When CsNbOBrCl$_{3}$ (P1, triclinic) (on the lattice of CsVOBrCl3) is calculated with DFT-PBEsol (remark: without LO-TO splitting), the top zone-centre optical mode is 946 1/cm.
We ran GAM on intermetallic TaNi$_{2}$Al$_{3}$ (P4/mmm, tetragonal) (remark: without LO-TO splitting) and found that its top zone-centre optical mode is 352 1/cm.
We ran DFT-PBEsol on D03 Fe$_{3}$Ga (remark: without LO-TO splitting) and found that its top zone-centre optical mode is 286 1/cm.
When intermetallic La$_{6}$InAgZn$_{4}$ (I4/mmm, tetragonal) is calculated with DFT (r2SCAN) (remark: without LO-TO splitting), the top zone-centre optical mode is 131 1/cm.
When RbAgTl$_{2}$BrCl$_{3}$ (Pm, monoclinic) is calculated with DFT (r2SCAN) (remark: without LO-TO splitting), the top zone-centre optical mode is 201 1/cm.
When potassium rubidium scandium iodide (K$_{2}$RbScI$_{6}$) (R3, rhombohedral) (on the lattice of K2RbYI6) is calculated with DFT-PBEsol (remark: without LO-TO splitting), the top zone-centre optical mode is 195 1/cm.
When rubidium ruthenium oxide (Rb$_{4}$RuO$_{4}$) (C2/m, monoclinic) is calculated with DFT (r2SCAN) (remark: without LO-TO splitting), the top zone-centre optical mode is 691 1/cm.
When PbSnSSe (R3m, rhombohedral) (at 1.5 GPa) is calculated with DFT-PBEsol (remark: without LO-TO splitting), the top zone-centre optical mode is 231 1/cm.
We ran HSEsol on zirconium copper germanide (Zr$_{2}$CuGe) (P4/mmm, tetragonal) (on the lattice of Ti2CuGe) (remark: without LO-TO splitting) and found that its top zone-centre optical mode is 336 1/cm.
When cadmium gallium selenide (CdGa$_{2}$Se$_{4}$) (P$\bar{4}$2m, tetragonal) (on the lattice of CdGa2S4) is calculated with DFT (r2SCAN) (remark: without LO-TO splitting), the top zone-centre optical mode is 298 1/cm. When unstrained CdGa2Se4 (I-4) is measured, the highest zone-centre phonon is 257 cm⁻¹ (single crystal, room-temperature Raman).
We ran DFT (r2SCAN) on indium aluminum phosphide (In$_{3}$AlP$_{4}$) (R3m, rhombohedral) (on the lattice of In3AlAs4) (remark: without LO-TO splitting) and found that its top zone-centre optical mode is 391 1/cm.
When Al4Sb3As (R-3m) (at 1.5 GPa) is calculated with DFT-PBEsol (remark: without LO-TO splitting), the top zone-centre optical mode is 286 1/cm.